First-principles data

compound, space group, method, volume per atom [Å³ per atom], lab value
monoclinic YO(OH), -, r2SCAN+rVV10, 10.9, -
orthorhombic CsTb2CuSe4, No. 63, DFT (r2SCAN), 27.5, -
GdYAl, Pnma, DFT (r2SCAN), 27.0, -
NdBO3, P-1, DFT (r2SCAN), 12.2, "volume 12.10 Å³/atom (293 K, diffraction)"
orthorhombic Ti3CN2, No. 71, DFT (r2SCAN), 9.7, -
double perovskite La2MgTiO6, -, DFT (r2SCAN), 12.2, volume 12.10 Å³/atom (diffraction)
hexagonal Mg2Ga, No. 190, DFT (r2SCAN), 19.7, volume 20.15 Å³/atom (diffraction)
Ti8N5, R-3m, DFT (r2SCAN), 11.5, -
orthorhombic CaCo3Si2, No. 74, DFT (r2SCAN), 13.6, -
Sc2Zn, Cmcm, DFT (r2SCAN), 20.5, -
CrSi2-type HfSn2, -, DFT (r2SCAN), 22.3, -
La3PI3, I4132, r2SCAN+rVV10, 34.6, volume 34.27 Å³/atom (diffraction)
hexagonal ZrMoN2, No. 194, DFT (r2SCAN), 10.9, -
hexagonal LaPd2In, No. 194, r2SCAN+rVV10, 21.7, "volume 21.84 Å³/atom (293 K, diffraction)"
tetragonal MgZnSi2P4, No. 82, hybrid DFT (HSE06), 20.0, -
TiAl2Si, I4/mmm, DFT (r2SCAN), 14.8, -